Relaxed structures from a DFT study of Ir on Dy's site in Dy2O3 (Ia-3)

They can include metastable forms and reference structures, such as a clean host or a free molecule. Learned potentials proposed many of the starting structures, and made any amorphous part.

A periodic cell (Dy31IrO48, charge -1, net moment 1 μB), relaxed in DD-RSH-CAM with forces of up to 0.11 eV/Å left:
80
Lattice="0 0 -10.5989 0 10.5989 0 10.5989 0 0" pbc="T T T"
Dy 7.958 2.297 -10.584
Dy 2.615 2.947 -10.591
O 3.809 1.376 -9.555
O 6.781 3.935 -9.556
O 1.498 6.68 -9.565
O 9.162 9.317 -9.631
O 1.051 3.821 -9.223
O 6.361 6.814 -9.247
O 4.248 9.116 -9.227
O 1.338 9.629 -9.225
O 6.636 1.032 -9.103
O 9.386 1.693 -9.097
O 3.914 4.245 -9.115
O 9.234 6.383 -9.119
Dy 0.014 8.02 -8.365
Dy 5.295 2.648 -8.293
Dy 2.954 0.01 -7.993
Dy 8.329 0.042 -8.001
Dy 2.304 5.311 -7.958
Dy 7.619 5.304 -7.967
Dy 10.596 2.655 -7.607
Dy 5.305 7.968 -7.626
O 1.373 1.048 -6.79
O 9.224 4.267 -6.789
O 3.935 6.35 -6.813
O 6.682 9.567 -6.812
O 4.239 1.498 -6.676
O 6.35 3.807 -6.678
O 1.036 6.818 -6.702
O 9.561 9.116 -6.713
O 6.793 6.672 -6.363
O 3.795 9.232 -6.371
O 9.109 1.371 -6.308
O 1.519 3.944 -6.335
Dy 2.64 2.294 -5.282
Dy 7.955 2.984 -5.297
Dy -0.001 5.296 -5.309
Dy 5.298 5.297 -5.307
Dy 2.642 7.61 -5.318
Dy 7.957 8.3 -5.333
Dy -0.001 10.598 -5.307
Dy 5.297 10.596 -5.307
O 3.803 3.922 -4.25
O 9.078 6.648 -4.282
O 1.486 9.225 -4.313
O 6.801 1.362 -4.245
O 1.035 1.479 -3.901
O 9.562 3.775 -3.915
O 4.248 6.789 -3.936
O 6.359 9.097 -3.938
O 3.914 1.028 -3.801
O 6.662 4.245 -3.803
O 1.373 6.323 -3.829
O 9.225 9.546 -3.825
Dy 5.293 2.627 -2.989
Dy 0.003 7.936 -3.011
Dy 8.294 5.282 -2.658
Dy 2.979 5.292 -2.648
Dy 2.267 10.549 -2.614
Dy 7.644 10.586 -2.622
Dy 10.582 2.574 -2.25
Dy 5.301 7.947 -2.321
O 1.364 4.21 -1.497
O 6.685 6.35 -1.501
O 1.225 8.887 -1.529
O 3.964 9.566 -1.511
O 9.259 0.967 -1.39
O 6.349 1.479 -1.387
O 4.236 3.779 -1.368
O 9.545 6.774 -1.394
O 3.819 6.659 -1.057
O 6.79 9.219 -1.059
O 1.436 1.277 -0.983
O 9.101 3.915 -1.048
Ir 10.597 0 -0.006
Dy 0 5.298 -0.01
Dy 5.299 5.297 -0.009
Dy 7.982 7.648 -0.023
Dy 2.64 8.296 -0.033
Dy 5.299 10.596 -0.007

A periodic cell (Dy31IrO48, charge -2), relaxed in DD-RSH-CAM:
80
Lattice="0 0 -10.5989 0 10.5989 0 10.5989 0 0" pbc="T T T"
Dy 5.306 0.008 -10.577
Dy 7.963 2.312 -10.579
Dy 2.615 2.934 -10.591
O 1.496 6.675 -9.57
O 9.176 9.335 -9.644
O 3.805 1.383 -9.531
O 6.785 3.935 -9.533
O 1.361 9.614 -9.264
O 1.055 3.817 -9.218
O 6.383 6.823 -9.234
O 4.266 9.12 -9.209
O 6.621 1.037 -9.082
O 3.92 4.245 -9.108
O 9.235 6.386 -9.111
O 9.248 1.843 -8.985
Dy 0.015 8.037 -8.381
Dy 5.293 2.651 -8.275
Dy 2.945 0.009 -7.989
Dy 8.336 0.073 -8.012
Dy 2.306 5.313 -7.959
Dy 7.615 5.304 -7.953
Dy 10.588 2.668 -7.593
Dy 5.304 7.97 -7.615
O 1.361 1.052 -6.792
O 9.204 4.27 -6.776
O 3.93 6.348 -6.801
O 6.68 9.575 -6.807
O 4.229 1.502 -6.656
O 6.329 3.817 -6.655
O 1.031 6.822 -6.723
O 9.546 9.118 -6.729
O 3.793 9.228 -6.366
O 9.084 1.378 -6.279
O 1.521 3.95 -6.335
O 6.785 6.672 -6.342
Dy 10.571 0.011 -5.307
Dy 2.622 2.295 -5.26
Dy 7.937 2.985 -5.284
Dy 5.277 5.303 -5.277
Dy 10.586 5.298 -5.322
Dy 2.617 7.607 -5.302
Dy 7.952 8.312 -5.328
Dy 5.287 10.595 -5.295
O 1.43 9.237 -4.416
O 9.078 6.652 -4.28
O 6.777 1.368 -4.23
O 3.77 3.941 -4.213
O 1.023 1.464 -3.903
O 9.554 3.767 -3.912
O 1.353 6.266 -3.896
O 4.249 6.807 -3.915
O 6.349 9.1 -3.929
O 3.882 1.007 -3.791
O 6.646 4.243 -3.779
O 9.206 9.551 -3.827
Dy 5.256 2.626 -2.972
Dy 0.001 7.928 -3.001
Dy 8.299 5.282 -2.656
Dy 2.949 5.387 -2.599
Dy 2.258 10.444 -2.611
Dy 7.643 10.589 -2.607
Dy 5.289 7.971 -2.285
Dy 0.001 2.553 -2.247
O 1.8 8.297 -1.972
O 1.364 4.216 -1.481
O 6.707 6.363 -1.5
O 4.012 9.648 -1.476
O 9.261 0.978 -1.402
O 6.342 1.492 -1.379
O 4.225 3.795 -1.356
O 9.56 6.769 -1.389
O 9.103 3.919 -1.05
O 1.482 1.249 -1.028
O 3.909 6.659 -0.978
O 6.797 9.228 -1.042
Ir 0.058 10.506 -0.137
Dy 0 5.291 -0.001
Dy 5.327 5.289 -0.001
Dy 8.004 7.663 -0.025
Dy 2.631 8.294 -0.043

A periodic cell (Dy31IrO48, charge -3, net moment 1 μB), relaxed in DD-RSH-CAM with forces of up to 0.22 eV/Å left:
80
Lattice="0 0 -10.5989 0 10.5989 0 10.5989 0 0" pbc="T T T"
Dy 10.592 5.305 -10.595
Dy 7.946 7.604 -10.581
Dy 2.612 8.301 -10.563
Dy 5.31 10.593 -10.595
Dy 2.581 2.984 -10.495
Ir 0.377 1.192 -10.29
O 6.804 3.895 -9.574
O 1.484 6.658 -9.581
O 3.877 1.401 -9.547
O 8.879 9.072 -9.337
O 6.326 6.754 -9.22
O 4.32 9.128 -9.22
O 6.686 1.033 -9.117
O 9.427 1.595 -9.138
O 1.041 3.986 -9.119
O 3.94 4.256 -9.06
O 9.209 6.277 -9.12
O 1.516 9.311 -8.886
Dy 5.334 2.626 -8.298
Dy 10.558 7.985 -8.306
Dy 2.931 0.033 -8.008
Dy 7.62 5.261 -7.964
Dy 8.297 10.59 -7.961
Dy 2.307 5.36 -7.944
Dy 0.087 2.619 -7.632
Dy 5.314 7.969 -7.619
O 9.235 4.236 -6.788
O 3.957 6.368 -6.78
O 6.675 9.557 -6.785
O 1.399 1.044 -6.712
O 4.262 1.523 -6.661
O 6.363 3.791 -6.654
O 1.03 6.787 -6.666
O 9.566 9.106 -6.616
O 6.808 6.653 -6.354
O 3.801 9.231 -6.36
O 9.133 1.381 -6.309
O 1.537 3.934 -6.318
Dy 10.583 0.009 -5.267
Dy 2.651 2.292 -5.268
Dy 7.984 2.974 -5.276
Dy 0.002 5.283 -5.307
Dy 5.306 5.294 -5.295
Dy 2.639 7.612 -5.322
Dy 7.955 8.277 -5.305
Dy 5.274 10.593 -5.326
O 6.753 1.366 -4.295
O 9.085 6.642 -4.28
O 1.474 9.207 -4.323
O 3.805 3.933 -4.236
O 6.307 9.058 -3.967
O 1.061 1.477 -3.908
O 9.581 3.815 -3.916
O 4.244 6.79 -3.925
O 3.929 1.017 -3.812
O 6.667 4.238 -3.795
O 1.376 6.32 -3.82
O 9.2 9.516 -3.795
Dy 5.271 2.63 -2.982
Dy 0.008 7.937 -2.984
Dy 7.57 10.588 -2.683
Dy 2.985 5.304 -2.612
Dy 8.292 5.292 -2.646
Dy 2.315 10.504 -2.639
Dy 0.027 2.614 -2.274
Dy 5.293 7.937 -2.296
O 9.005 1.296 -1.854
O 1.391 4.279 -1.454
O 6.648 6.313 -1.512
O 1.264 8.866 -1.528
O 3.985 9.551 -1.499
O 6.276 1.477 -1.382
O 4.249 3.8 -1.367
O 9.526 6.806 -1.387
O 1.714 1.348 -1.148
O 6.802 9.203 -1.068
O 9.068 3.991 -1.039
O 3.823 6.659 -1.019
Dy 7.994 2.275 -0.096
Dy 5.297 5.266 0

A periodic cell (Dy31IrO48, charge -4), relaxed in DD-RSH-CAM with forces of up to 0.20 eV/Å left:
80
Lattice="0 0 -10.5989 0 10.5989 0 10.5989 0 0" pbc="T T T"
Dy 5.315 0.011 -10.597
Dy 10.579 5.276 -10.587
Dy 7.942 7.592 -10.586
Dy 2.603 8.309 -10.56
Dy 2.531 2.971 -10.474
Ir 0.332 1.336 -10.322
O 3.882 1.405 -9.55
O 6.816 3.887 -9.568
O 1.472 6.671 -9.59
O 8.86 9.046 -9.326
O 6.321 6.747 -9.219
O 4.321 9.132 -9.222
O 6.666 1.011 -9.102
O 9.352 1.563 -9.06
O 1.05 4.05 -9.079
O 9.197 6.268 -9.12
O 3.954 4.269 -9.049
O 1.52 9.293 -8.862
Dy 5.337 2.622 -8.307
Dy 10.552 7.977 -8.307
Dy 2.918 0.049 -8.023
Dy 7.619 5.249 -7.961
Dy 8.295 10.576 -7.952
Dy 2.318 5.377 -7.946
Dy 0.106 2.591 -7.695
Dy 5.314 7.972 -7.622
O 9.236 4.23 -6.798
O 3.968 6.38 -6.77
O 6.662 9.542 -6.768
O 1.397 1.035 -6.709
O 4.262 1.524 -6.662
O 6.359 3.785 -6.651
O 1.033 6.79 -6.666
O 9.562 9.092 -6.608
O 6.807 6.647 -6.351
O 3.794 9.236 -6.364
O 9.123 1.364 -6.278
O 1.56 3.941 -6.315
Dy 10.581 0.013 -5.263
Dy 2.644 2.292 -5.273
Dy 7.997 2.97 -5.279
Dy 0.01 5.259 -5.32
Dy 5.306 5.286 -5.294
Dy 2.637 7.616 -5.32
Dy 7.953 8.273 -5.299
Dy 5.268 10.595 -5.326
O 6.749 1.366 -4.295
O 9.095 6.638 -4.297
O 1.467 9.2 -4.329
O 3.805 3.931 -4.236
O 6.301 9.057 -3.965
O 1.061 1.473 -3.919
O 9.579 3.82 -3.921
O 4.249 6.795 -3.924
O 3.93 1.014 -3.813
O 6.662 4.234 -3.797
O 1.385 6.313 -3.834
O 9.198 9.503 -3.793
Dy 5.272 2.626 -2.973
Dy 0.01 7.922 -2.994
Dy 8.288 5.294 -2.662
Dy 7.569 10.588 -2.682
Dy 2.997 5.309 -2.605
Dy 2.317 10.509 -2.629
Dy 5.293 7.939 -2.288
Dy 0.061 2.609 -2.241
O 9.018 1.283 -1.879
O 1.394 4.33 -1.46
O 6.644 6.313 -1.517
O 1.279 8.837 -1.549
O 3.99 9.551 -1.497
O 6.295 1.476 -1.384
O 4.256 3.806 -1.377
O 9.524 6.807 -1.391
O 1.774 1.387 -1.207
O 9.027 4.021 -1.059
O 6.803 9.201 -1.065
O 3.831 6.664 -1.007
Dy 8.068 2.264 -0.084
Dy 5.299 5.245 -0.002
